DFT results

According to PBE+D3(BJ), As2Se3 (C2/m) has a hole mass (harmonic mean over directions) of 0.265 m_e.
Experimentally, ZnS (F-43m) has a volume of 19.78 Å³/atom (diffraction). According to r²SCAN, zinc-blende ZnS (F-43m) has a volume of 19.6 Å³/atom.
According to PBEsol, ZnCdSeTe (R3m) (+0.5% axial strain in the [1-100] direction) has an energy relative to the unstrained cell of 0.087 meV/atom and a uniaxial stress, positive in tension of 0.278 GPa.
According to PBE, VWO5 (Amm2) has a volume of 12.8 Å³/atom.